Computed values

When Heusler LiNi2Sn is calculated with PBE, the V/N is 14 Å³ per atom. Experiment gives it a volume of 13.25 Å³/atom (diffraction). When Cu3Al2 (C2/m) (+1.5% biaxial strain in the (001) plane) is calculated with PBEsol, the V/N is 13 Å³ per atom. We ran PET-OMat-S (machine-learned potential) on ZrTaInC (#187) and found that its V/N is 17 Å³ per atom. We ran LDA on SnGeBi4Se8 (#12) and found that its V/N is 26 Å³ per atom. We ran PBE on LiTaS3 (#161) and found that its V/N is 19 Å³ per atom. When SnPbSe2 (#123) is calculated with PBE, the V/N is 29 Å³ per atom. When HfZrNb2O8 (P-4m2) (-3% biaxial strain in the (001) plane) is calculated with SevenNet-0 (machine-learned potential), the V/N is 11 Å³ per atom. When A15 Ti3Ir is calculated with PBEsol, the V/N is 15 Å³ per atom. As measured, it has a volume of 15.71 Å³/atom (diffraction). When AuAgHg2 (Pmm2) (-0.75% biaxial strain in the (001) plane) is calculated with PBEsol, the V/N is 19 Å³ per atom. We ran PBE on MnCoGe (Pnma) and found that its V/N is 13 Å³ per atom. We ran PBE on WCoAl2 (#123) and found that its V/N is 14 Å³ per atom. When AuAlAsCl (#156) is calculated with rev-vdW-DF2, the V/N is 27 Å³ per atom.